Calculated properties

Task: estimate the DD-r2SCANH result for Y2Hf2O7 [C2/m].
Answer: calculated band gap 7.26 eV

Q: What does r²SCAN give for barium strontium niobium oxide (Ba3SrNb2O9) [P-3m1] (-4.5% equibiaxial strain in (10-10), other strain components zero)?
A: The frequency of the lowest Γ-point optical mode (negative values denote imaginary frequencies) is -145.9 1/cm.

Q: What does GGA-PBEsol give for MgTe [P42/mnm]?
A: The static ε_r is 7.7.
When MgTe (β, wurtzite, P63mc) is measured, the static permittivity is 6.1.

Task: estimate the SevenNet-0 (machine-learned potential) result for CdSnPAs [Cc].
Answer: Hill shear modulus 14.84 GPa, Young's modulus (Voigt–Reuss–Hill average) 40.49 GPa, maximum zone-centre vibrational frequency of the computational cell 303.1 1/cm, Poisson's ratio (Voigt–Reuss–Hill average) 0.364, polycrystalline longitudinal elastic wave velocity v_l 3.698 km/s and S-wave velocity of the polycrystalline material 1.710 km/s

Q: What does PET-OMAD-S (machine-learned potential) give for intermetallic Pd2Au2Al [I4/mmm]?
A: The bulk modulus K is 166 GPa.

Task: estimate the GGA-PBEsol result for intermetallic CaAuAl [P4/nmm].
Answer: frequency of the lowest Γ-point optical mode (negative values denote imaginary frequencies) 66.81 1/cm, phonon-limited basal-plane resistivity at 300 K 9.940 μΩ-cm, c-axis electron-phonon resistivity at 300 K 57.42 μΩ-cm, electron-phonon interaction constant lambda 0.365 and electron MFP at 300 K 9.407 nm

Q: What does PET-OMat-S (machine-learned potential) give for CdPb3Se4 [Pm-3m]?
A: The average volume per atom is 28.7 A^3/atom.

Q: What does r2SCAN+SOC give for ScMo5 [C2/m] (-0.75% biaxial strain in the (001) plane)?
A: The average volume per atom is 16.1 A^3/atom.

Task: estimate the WC result for Sc2ZrZn [P4/mmm].
Answer: Fermi velocity averaged over the Fermi surface 2.396 10⁵ m/s

Q: What does r²SCAN give for La4O4TeS [Cmmm]?
A: The static ε_r is 39.3.

Q: What does r2SCAN+D3(BJ)-ATM give for francium indium oxide (FrInO2) [I-42d]?
A: The direction-averaged optical dielectric constant is 3.723, the directionally averaged long-wavelength refractive index is 1.930 and the optical birefringence (extraordinary minus ordinary) is -0.039.

Task: estimate the rev-vdW-DF2 result for Ni2B [I4/mcm] (-1.2% uniaxial strain along [001]).
Answer: calculated band gap 0.00 eV
Measurements on unstrained Ni2B (I4/mcm) find a band gap of 0 eV (metallic, no gap).

Task: estimate the HSE result for intermetallic LaZnGa [P4/nmm].
Answer: bulk modulus K 51 GPa

Task: estimate the HSE result for KCdSbCl6 [P312] (biaxial ε_∥ = -2%, (0001) plane).
Answer: calculated direct gap E_g,dir 4.367 eV, energy relative to the unstrained structure 2.744 meV atom⁻¹ and average in-plane normal stress (+ tensile, − compressive) -0.682 GPa

Q: What does r²SCAN give for CdGaPSe [R3m]?
A: The calculated band gap is 1.07 eV.

Task: estimate the HSE result for cadmium telluride [P42/mnm].
Answer: calculated density 5.352 g/cc, avg. NN distance r_NN 2.818 angstrom, cell length a 7.994 angstrom, c lattice constant 4.661 angstrom and average distance from the Te site to its 4 nearest neighbors 2.848 angstrom
Measurements on CdTe (F-43m) find a density of 5.85 g/cm³ (300 K).

Q: What does r²SCAN give for intermetallic PdAuMg [I4mm]?
A: The average volume per atom is 16.4 A^3/atom.

Task: estimate the AM05 result for Sc2Al2GeO8 [C2/m].
Answer: calculated band gap 3.61 eV

Q: What does PET-OMAD-S (machine-learned potential) give for Ba3Sr5Sn16 [Pm]?
A: The bulk modulus K is 26 GPa.

Q: What does r2SCAN+D3(BJ) give for Fe2Ta2Te5Se [Pm]?
A: The DOS within ~0.4 eV of E_F is 0.492 states/eV per atom, the spin polarisation of the electronic states near the Fermi level is -42.08 %, the maximum zone-centre vibrational frequency of the computational cell is 264.8 1/cm, the largest single-site spin moment (m_max) is 2.746 Bohr magnetons and the mixing energy relative to FeTaTe3 and FeTaSe3 in the P21/m structure is 7.497 meV atom⁻¹.

Task: estimate the GGA-PBEsol result for Al6AsPS4 [C2/m].
Answer: frequency of the lowest Γ-point optical mode (negative values denote imaginary frequencies) 92.02 1/cm

Q: What does DFT-LDA give for Cs3RbN6Cl2 [P4]?
A: The effective mass of electrons is 1.52 m0.

Task: estimate the PET-OMat-S (machine-learned potential) result for intermetallic NbNi3 [Pm-3n].
Answer: formation energy per atom -0.20 eV per atom
In experiments on NbNi3 (Pmmn), the formation enthalpy is -130 kJ/mol (give or take 0.049, by calorimetry).

Task: estimate the r²SCAN result for sodium gallium arsenide (NaGaAs) [C2/m] (biaxial ε_∥ = -3%, (001) plane).
Answer: energy relative to the unstrained structure 10.96 meV atom⁻¹ and average in-plane normal stress (+ tensile, − compressive) -2.647 GPa

Task: estimate the r2SCAN+D3(BJ) result for vanadium disulfide [R-3m] (remark: without LO-TO splitting).
Answer: highest phonon wavenumber at q = 0 (without LO–TO splitting) 403 1/cm
Experimentally, VS2 (P-3m1) has a highest zone-centre phonon of 390 cm⁻¹ (powder, 5 K, far-infrared absorption in a CsI pellet).

Q: What does optB88-vdW give for Ag2HgSnS2Se2 [Fmm2] (remark: doubtful: it includes the strain energy of another functional's geometry)?
A: The formation energy per atom is -0.24 eV per atom.

Task: estimate the r²SCAN result for TiW2Ir [P42/mmc].
Answer: formation energy per atom -0.31 eV per atom

Q: What does HSE give for intermetallic LaTiPt2Ga [I-4m2]?
A: The average volume per atom is 19.9 A^3/atom.

Task: estimate the DFT-LDA result for WRu3AlGa [I4/mmm].
Answer: DOS within ~0.4 eV of E_F 0.562 states/eV per atom

Task: estimate the r²SCAN result for CsRbGeBr4 [I4mm] (biaxial ε_∥ = -1%, (110) plane).
Answer: calculated band gap 1.33 eV

Q: What does LC-ωPBE give for As2S2Te [R3m]?
A: The calculated direct gap E_g,dir is 5.311 eV.

Task: estimate the PET-OMAD-S (machine-learned potential) result for intermetallic MgCuAl [Imma] (15 GPa) (remark: without LO-TO splitting).
Answer: highest phonon wavenumber at q = 0 (without LO–TO splitting) 539 1/cm